DFT results

Within BLYP, a freestanding sheet of MoHfS4 (on the lattice of WMoS4) is found to have an electronic density of states near the Fermi level (within about 0.2 eV) of 0.499 states/eV per atom. Within WC, orthorhombic Sn2CuAu in Pnnm is found to have an electronic density of states near the Fermi level (within about 0.2 eV) of 0.325 states/eV per atom. Within DFT-PBEsol, In3P2Sb in P3m1 (+2% biaxial strain in the (0001) plane) is found to have a strain energy of 7.042 meV atom⁻¹ and a mean biaxial stress (tension positive) of 2.159 GPa. Within HSE06@PBE, 2H-carborundum (+0.5% uniaxial strain along [0001]) is found to have a calculated minimum vertical band gap of 5.076 eV. In experiments on unstrained SiC (3C, F-43m), the smallest direct gap is 6.0 eV (298 K). Within DFT-PBE, GeSiN2O in Cc (at 4 GPa) is found to have a cell volume per atom of 12.7 Å3/atom. monoclinic yttrium orthoniobate in P2_1/c (+1.2% uniaxial strain along [001]) was studied in PET-OMAD-S (machine-learned potential), where its cell volume per atom equals 13.0 Å3/atom. Experimentally, unstrained YNbO4 (C2/c) has a volume of 12.22 Å³/atom (diffraction). Within DFT-r2SCAN, rhombohedral GeBiSbS4 in R3m (remark: doubtful: the gap is so narrow that the bands may be inverted) is found to have an electron effective mass m* of 0.44 m₀. hexagonal InGaO3 in P63/mmc (+2% biaxial strain in the (0001) plane) was studied in DFT-PBE, where its directional harmonic mean hole mass ⟨1/mh*⟩⁻¹ equals 1.511 m₀. Within DFT-PBE, α-zirconium in P6_3/mmc is found to have a cell volume per atom of 23.4 Å3/atom. Experimentally, it has a volume of 23.28 Å³/atom (diffraction). Pb2Hg2S3Se in P3m1 (at 1.5 GPa) was studied in DFT-PBE, where its electron effective mass m* equals 0.14 m₀. WMoN2 in P63/mmc was studied in DFT-PBE, where its lowest ω_opt(Γ) (< 0 if imaginary) equals 74.92 1/cm. Within DFT-PBE, tetragonal TlZnAg6 in P4/mmm is found to have an E_form of 0.04 eV atom⁻¹.